Calculated properties

Within GW (G0W0@r2SCAN), Mg5Ni3O8 in R-3m is found to have a calculated lowest direct bandgap of 5.39 eV, a calculated fundamental gap including spin–orbit effects of 5.31 eV, a spectral weight of the quasiparticle peak at the VBM of 0.71 and a quasiparticle residue at the bottom of the conduction band of 0.83.
CsRb2SrBr5 in Immm was studied in r2SCAN+rVV10, where its number of 5p electrons per cesium atom in filled states equals 6.0, its centroid of the occupied Cs 5p PDOS (E_VBM = 0) equals -7.12 eV, its number of 4p electrons per rubidium atom in filled states equals 6.0, its centroid of the occupied Rb 4p PDOS (E_VBM = 0) equals -9.29 eV, its number of 4p electrons per bromine atom in filled states equals 5.8 and its centroid of the occupied Br 4p PDOS (E_VBM = 0) equals -0.95 eV.
Pd5GaAs in P4/mmm was studied in r²SCAN, where its ratio of absorption cross-section to particle volume for a small sphere suspended in water at wavelengths of 400 to 700 nm equals 16 μm²/μm³ and its ratio of absorption cross-section to particle volume for a small sphere suspended in water at wavelengths of 700 to 1350 nm equals 2.9 μm²/μm³.
Within r²SCAN, Ag4OF2 in I4/mmm is found to have an ε_2^inter(0.5 eV) of 0.00, an ε_2^inter(0.75 eV) of 0.00, an ε_2^inter(1 eV) of 0.00, an ε_2^inter(1.25 eV) of 0.00, an ε_2^inter(1.5 eV) of 0.04 and an ε_2^inter(2 eV) of 1.9.
Sr2ZrTe4 in Pbam was studied in r2SCAN+rVV10 shifted to the HSE06 gap, where its calculated optical absorption onset relative to E_g equals 0.42 eV, its energy at which direct absorption first reaches 10 per micrometre equals 1.99 eV, its optical absorption coefficient for vertical transitions at a wavelength of 589 nm equals 16 per μm and its ideal PCE at 0.5 μm absorber thickness (direct transitions only) equals 20.3 %.
Within r²SCAN, Ta3RuPt2 in Pmma is found to have a formation enthalpy of -0.5 eV atom⁻¹.
Fe2ScSnO6 in P1 was studied in r2SCAN+U, where its compression modulus equals 187 GPa.
tetragonal SrZrO3 in I4/mcm was studied in r²SCAN, where its bandgap pressure coefficient α_P equals 24.7 meV/GPa, its calculated volumetric deformation potential of the energy gap equals -3.84 eV and its bulk modulus under hydrostatic loading equals 155 GPa. In experiments on SrZrO3 (Pnma), the bulk modulus is 157 GPa (powder, quoted from McKnight et al. and Knight and Bull).
La5AgPb3 in P63/mcm was studied in r²SCAN, where its number of 5d electrons per lanthanum atom in filled states equals 2.1, its barycentre of the filled part of the La 5d band referenced to the Fermi energy equals -1.45 eV, its number of 4f electrons per lanthanum atom in filled states equals 0.1, its barycentre of the filled part of the La 4f band referenced to the Fermi energy equals -1.06 eV, its number of 4d electrons per silver atom in filled states equals 9.8 and its barycentre of the filled part of the Ag 4d band referenced to the Fermi energy equals -5.11 eV.
Cs2PbFeCl6 in Immm was studied in HSE, where its calculated energy band gap equals 3.6 eV.
Within HSE, Cs2Th(SH)2S2 in P-1 is found to have a calculated energy band gap of 3.5 eV.
Ni3PaO6 in R3 was studied in r2SCAN+U shifted to the HSE06 gap, where its long-wavelength refractive index equals 2.66, its clamped-ion dielectric permittivity ε(∞) equals 7.07, its index of refraction at 589 nm equals 3.14, its long-wavelength birefringence equals 0.589, its birefringence (λ = 589 nm) equals 0.848 and its energy at which direct absorption first reaches 1 per micrometre equals 1.63 eV.
Pd2SbTe in P-6m2 was studied in r²SCAN, where its real part of the dielectric constant at a wavelength of 633 nm equals -13 and its Im(ε) at 633 nm equals 15.
NiCu8Zn3 in Pm was studied in r²SCAN, where its Ni 3d partial density of states at the Fermi level per eV per Ni atom equals 0.63, its Cu 3d partial density of states at the Fermi level per eV per Cu atom equals 0.094 and its Zn 3d partial density of states at the Fermi level per eV per Zn atom equals 0.009.
Within r²SCAN, La2Ni3ZnP4 in P-4m2 is found to have a magnitude of C_Q(Zn) of 1.26 MHz and a highest-frequency Zn NQR line of 0.379 MHz.
Within r2SCAN+rVV10 shifted to the HSE06 gap, nitronium nitrate (nitrogen pentoxide) in P63/mmc is found to have an ordinary index n_o at 589 nm (E ⊥ c) of 1.71 and a refractive index along the c axis at 589 nm of 1.88.
Au5In2Ge2 in C2/m was studied in r²SCAN, where its unscreened plasma energy of the conduction electrons equals 5.50 eV, its lowest of the three principal unscreened plasma energies equals 4.80 eV, its lowest plasmon frequency equals 10.50 eV, its −ε_1/ε_2 at 633 nm equals 0.75, its solar absorptance at zero transmittance equals 27 % and its daylight transmittance of a 10 nm film equals 20 %.
Within r²SCAN, MgAl3 in Pm-3m is found to have an average partial charge on magnesium by Bader partitioning of 1.55 e and an average partial charge on aluminum by Bader partitioning of -0.52 e.
Within HSE, Sr4Ca4Mn7FeO24 in Cm is found to have a calculated energy band gap of 0.0 eV.
Within r²SCAN, Rb2Bi2O5 in P1 is found to have an average electron effective mass of 1.90 mₑ.
Within GW (G0W0@r2SCAN), RbLiS in P4/nmm is found to have a calculated energy band gap of 4.8 eV.
C12H12CoN10O2S2 in P21/c was studied in r2SCAN+rVV10, where its average partial charge on cobalt by Bader partitioning equals 1.44 e, its average partial charge on carbon by Bader partitioning equals 0.71 e, its average partial charge on oxygen by Bader partitioning equals -1.24 e, its average partial charge on nitrogen by Bader partitioning equals -1.14 e, its average partial charge on hydrogen by Bader partitioning equals 0.30 e and its average partial charge on sulfur by Bader partitioning equals 0.16 e.
Within r2SCAN+rVV10, C12H8N4O14Pr2 in C2/c is found to have an atomic volume of 12 Å³ per atom. When it is measured, the volume is 12.00 Å³/atom (293 K, diffraction).
LaAuO2 in R-3m was studied in r²SCAN, where its m_h* (ab plane) equals 4.7 mₑ and its hole effective mass along the c axis equals 0.78 mₑ.